Computed values

At the r²SCAN level, Bi<sub>2</sub>Lu<sub>3</sub>PtTm<sub>3</sub> [P-62m, No. 189] (remark: 4f moments left out) shows a magnetic moment of 0.41 μB/atom.

At the r2SCAN+U level, Cl<sub>4</sub>MnNa [R-3, No. 148] shows an energy above competing phases of 25 meV/atom.

At the r2SCAN+U level, HgVO3 [R-3] shows a formation energy of -1.68 eV/atom.

According to r2SCAN+U, FeRhF8 [C2/m] has a largest atomic moment of 4.07 μB, a magnetisation of 0.00 T and a lead of parallel spins over the best other order of -45 meV per magnetic atom.

At the r2SCAN+U level, tetragonal F<sub>4</sub>LiLu shows a computed least direct gap of 8.07 eV. In the lab, it shows a band gap of 11.0 eV (scheelite).

According to r²SCAN, Sr2Ca3Lu4O11 [C2/m] has a formation energy of -3.48 eV/atom.

At the GGA-PBE level, InLuPt<sub>2</sub> [Fm-3m, No. 225] shows a magnetic moment of 0.00 μB/atom.

According to HSE, BiIrS<sub>3</sub> [Pnma, No. 62] has a computed band gap of 1.06 eV.

According to r²SCAN, Al<sub>3</sub>Ta<sub>2</sub>Zn [R-3m, No. 166] has a bulk modulus of 166 GPa.

According to r²SCAN, KY2SbTe2 [P-3m1] has a formation energy of -1.57 eV/atom.

According to GGA-PBE, AuGd<sub>2</sub>O<sub>5</sub>Rb [P4/mbm, No. 127] has a formation energy of -2.20 eV/atom.

At the r²SCAN level, Ni<sub>4</sub>O<sub>8</sub>Te [C2/m, No. 12] shows a largest atomic moment of 1.61 μB, a magnetisation of 0.17 T and a lead of parallel spins over the best other order of -42 meV per magnetic atom.

At the GGA-PBE level, B<sub>10</sub>Er<sub>3</sub>Nb<sub>2</sub> [P6/mmm, No. 191] (nonmagnetic calculation) shows a shear modulus of 194 GPa and a Young's modulus of 446 GPa.

According to r2SCAN+U, Co<sub>2</sub>MnNi<sub>3</sub>O<sub>8</sub> [R-3m, No. 166] has a formation energy of -1.36 eV/atom.

At the PBEsol+DMFT at 600 K with a fixed double counting level, OPtTi<sub>3</sub> [I4/mcm, No. 140] shows a magnetic ions' share of the states at the poorer edge of the gap by DMFT, taken as 0 if there is no gap or a wide band sets it of 0.0 %.

At the r²SCAN level, Co<sub>2</sub>InZr [Fm-3m, No. 225] shows a density of 8.61 g/cm³, an energy above competing phases of -35 meV/atom, a cohesive energy of 4.69 eV/atom and a states at Fermi level of 0.28 per eV per atom.

According to GGA-PBE, IrTa [Pmma, No. 51] has a bulk modulus of 274 GPa.

At the HSE level, RbNd2CuS4 [Cmcm] (remark: 4f levels left out) shows a computed least direct gap of 1.87 eV.

According to r²SCAN, BaGa<sub>2</sub>Te<sub>4</sub> [Cccm, No. 66] has a formation energy of -0.95 eV/atom.

According to r²SCAN, AcO<sub>4</sub>Pu [R-3m, No. 166] has a magnetic moment of 0.50 μB/atom.

According to r2SCAN+rVV10, Co<sub>3</sub>CrH<sub>4</sub>O<sub>8</sub> [R3, No. 146] has a largest atomic moment of 2.41 μB, a magnetisation of 0.33 T and a lead of parallel spins over the best other order of 1 meV per magnetic atom.

At the r2SCAN+U level, Mn2WF7 [C2] shows a largest atomic moment of 4.16 μB, a magnetisation of 0.00 T and a lead of parallel spins over the best other order of -43 meV per magnetic atom.

At the r2SCAN+U level, Cl<sub>11</sub>Fr<sub>7</sub>Ni<sub>2</sub> [C2/m, No. 12] shows a largest atomic moment of 1.66 μB, a magnetisation of 0.00 T and a lead of parallel spins over the best other order of -7 meV per magnetic atom.

At the r²SCAN level, O<sub>4</sub>ReTl [I4<sub>1</sub>/amd, No. 141] shows a volume of 20.9 Å³/atom. Experiment gives O4ReTl (P21/c) a volume of 18.22 Å³/atom (diffraction).

At the r2SCAN+rVV10 level, Os<sub>3</sub>Se<sub>2</sub>Ta<sub>9</sub>W<sub>4</sub> [P4mm, No. 99] shows a formation energy of -0.32 eV/atom.

At the GGA-PBE level, rock-salt STm shows a shear modulus of 44 GPa and a Young's modulus of 117 GPa.

At the r²SCAN level, LuO<sub>3</sub>Ti [R32, No. 155] shows a density of 7.41 g/cm³, an energy above competing phases of 112 meV/atom and a cohesive energy of 6.92 eV/atom.

At the GGA-PBE level, AgO [Pm-3m, No. 221] shows a shear modulus of 36 GPa and a Young's modulus of 98 GPa.

According to r2SCAN+rVV10, Au<sub>3</sub>BrSe [R3m, No. 160] has a volume of 26.3 Å³/atom.

At the r²SCAN level, LuCu2BS4 [I-42m] shows a formation energy of -0.90 eV/atom.

According to r2SCAN+rVV10, VOF [P21/m] has a volume of 9.9 Å³/atom.

According to r²SCAN, O<sub>5</sub>Y<sub>2</sub>Zr [I-4m2, No. 119] has a computed least direct gap of 3.69 eV.